Simulation summary

vdW-DF2 run on AlAsGa6Sb6 [R3m], (0001) in-plane biaxial strain of +2% finished: computed bandgap energy = 0.00 eV
HSE06 run on In4Ga2AlAs7 [C2], +0.8% biaxial strain in the (001) plane finished: computed bandgap energy = 0.81 eV
r²SCAN run on Hf4CrN4 [I4/m] finished: computed bandgap energy = 0.00 eV
HSE06 run on CsH2O8P2Sc [P21/c], [100] axis strained uniaxially by +3% finished: computed bandgap energy = 7.00 eV
HSE06 run on As4SSe [P-3m1] finished: computed bandgap energy = 0.00 eV
M06-2X run on O6SnSrTi2 [R3], under 4 GPa pressure finished: computed bandgap energy = 5.83 eV
LDA run on C6H7FO3 [P1], under 4 GPa pressure finished: computed bandgap energy = 4.75 eV
PBE0@PBE run on Sr2SnZr3O9 [P4/mmm] finished: computed bandgap energy = 4.74 eV
HSE06 run on Al3Cu2RhSc3 [P-62m] finished: computed bandgap energy = 0.00 eV
optB88-vdW run on ZnHg4S4Se [P1] finished: computed bandgap energy = 0.00 eV
HSE06@PBE run on HfO4Zr [P21/c] finished: computed bandgap energy = 5.69 eV
revM06 run on Al3BNP3 [Cm] finished: computed bandgap energy = 2.42 eV
HSE06 run on CdGa4P4Se [R3m], in the unit cell of CdIn4P4Se finished: computed bandgap energy = 0.73 eV
HSE06 run on LaMnO3 [Pm-3m] finished: computed bandgap energy = 0.00 eV [experiment: LaMnO3 (Pnma): band gap 1.1 eV (approximate value)]
MGGAC run on Fe4MnNiPd2 [P4/mmm], +2.4% strain along the [100] axis, no transverse cell relaxation finished: computed bandgap energy = 0.00 eV
B3PW91 run on C2H12Ga2N2 [P21/c] finished: computed bandgap energy = 6.44 eV
r²SCAN run on GdSn3 [P4/mmm] finished: computed bandgap energy = 0.00 eV
HISS run on CoSn4 [P4/nbm], (001) in-plane biaxial strain of +1% finished: computed bandgap energy = 0.00 eV
r2SCAN+rVV10 run on O6PdPtSe2 [P-1] finished: computed bandgap energy = 1.27 eV
LDA run on Br6MgTi [R-3] finished: computed bandgap energy = 1.10 eV
evGW0@PBEsol run on orthorhombic-I O2Zr [Pbca], (001) in-plane biaxial strain of +0.8% finished: computed bandgap energy = 5.45 eV [experiment: unstrained O2Zr (phase not stated): band gap 5.8 eV (indirect)]
LDA run on CdGa2O4 [R3m] finished: computed bandgap energy = 0.86 eV [experiment: CdGa2O4 (Fd-3m): band gap 3.5 eV (powder, diffuse reflectance)]
r2SCAN+D4 run on C20H20F6O4PS12 [P-1], [010] axis strained uniaxially by -0.75% finished: computed bandgap energy = 0.00 eV
TM run on Fe2P4RhRu [Pm] finished: computed bandgap energy = 0.00 eV
RS-DDH run on B2BiO7PbSb [R3] finished: computed bandgap energy = 3.36 eV
PBEsol0 run on N8Pb3Si3 [P-6], +1.6% (0001) biaxial strain, out-of-plane dimension fixed finished: computed bandgap energy = 1.75 eV
HSE06+D3 run on Br3CF3Ge [C2/m], under 4 GPa pressure finished: computed bandgap energy = 4.63 eV
PBEsol+DMFT run on MoO2PSr [P4/mmm], under 12 GPa pressure finished: computed bandgap energy = 0.00 eV
PBEsol run on Ag2S3 [Fdd2] (remark: doubtful) finished: computed bandgap energy = 0.88 eV
HSE06 run on Ga2Se3 [P61] finished: computed bandgap energy = 1.96 eV [experiment: Ga2Se3 (phase not stated): band gap 2.0 eV]
HSE06+D3 run on SSe [P1], +3% (001) biaxial strain, out-of-plane dimension fixed finished: computed bandgap energy = 2.83 eV
DD-r2SCANH run on Al2Se3 [I41md] finished: computed bandgap energy = 4.19 eV [experiment: Al2Se3 (defect wurtzite, P63mc): band gap 3.1 eV (300 K)]